DFT-PBEsol gives Cu2 Ge1 Sb2 Sr1 (P-3m1, trigonal) (-2% biaxial strain parallel to (0001)) a cell volume per atom of 21.5 Å3/atom.
vdW-DF-cx predicts that As1 S3 Sn1 (C2/m, monoclinic) has a cell volume per atom of 23.8 Å3/atom.
DFT-r2SCAN gives In5Au2SnSb (Imm2) a cell volume per atom of 26.5 Å3/atom.
DFT-r2SCAN predicts that Mg2 Mo1 O5 (Cmcm, orthorhombic) (under an applied pressure of 5 GPa) has a cell volume per atom of 11.4 Å3/atom.
DFT-PBEsol predicts that As4 Ca1 In2 Sr2 (C2/m, monoclinic) has a cell volume per atom of 26.5 Å3/atom.
DFT-PBEsol gives Cr7 Fe1 Mo4 Ta2 V2 (I-42m, tetragonal) a cell volume per atom of 13.2 Å3/atom.
DFT-r2SCAN predicts that Cu3 Ti2 (I4/mmm, tetragonal) (+1% biaxial strain parallel to (001)) (remark: doubtful) has a cell volume per atom of 13.7 Å3/atom. In experiments on unstrained Cu3 Ti2 (I4/mmm), the volume is 13.77 Å³/atom (diffraction).
DFT-r2SCAN gives Zn3V2O8 (C2/m) a cell volume per atom of 12.1 Å3/atom.
DFT-PBEsol predicts that Lu1 N2 O1 Ta1 (P2<sub>1</sub>/c, monoclinic) has a cell volume per atom of 12.2 Å3/atom.
PET-OMAD-S (machine-learned potential) predicts that Cd2 Se3 Te2 Zn3 (R3m, rhombohedral) has a cell volume per atom of 26.9 Å3/atom.
OFR2 predicts that Sn1 Ti3 (Pm-3m, cubic) has a cell volume per atom of 17.6 Å3/atom.
rev-vdW-DF2 predicts that Hf1 S8 Sn2 V1 (P3m1, trigonal) (-0.5% biaxial strain parallel to (0001)) has a cell volume per atom of 21.2 Å3/atom.
DFT-r2SCAN gives Nb1 O6 Sr2 Zr1 (Fm-3m, cubic) a cell volume per atom of 13.7 Å3/atom.
DFT-r2SCAN gives Cs2 Pd1 Te2 (Immm, orthorhombic) a cell volume per atom of 39.1 Å3/atom.
PBEsol+D3(BJ) predicts that Al1 Na1 Se2 (I4/mcm, tetragonal) has a cell volume per atom of 21.4 Å3/atom. In experiments on Al1 Na1 Se2 (C2/c), the volume is 24.88 Å³/atom (diffraction).
DFT-PBEsol predicts that Ba2IrRhAs2F2 (P-4m2) has a cell volume per atom of 20.0 Å3/atom.